DFT results

WGe2 (tungsten digermanide) (No. 139) | DFT-r2SCAN | energy of formation: 0.13 eV/atom
Zr2SnB (P63/mmc) | a learned potential, at 300 K with vibrations, on a structure that the potential relaxed and DFT didn't | volume at 300 K with vibrations by a learned potential: 19.10 Å³ per atom
Cs2LiAuO2 (Fmmm) | DFT-HSE06 | computed least direct gap: 2.93 eV
Pd5 Sr1 (No. 191) | DFT-r2SCAN | volume: 18.6 Å³/atom; vs experimental value: volume 18.37 Å³/atom (diffraction)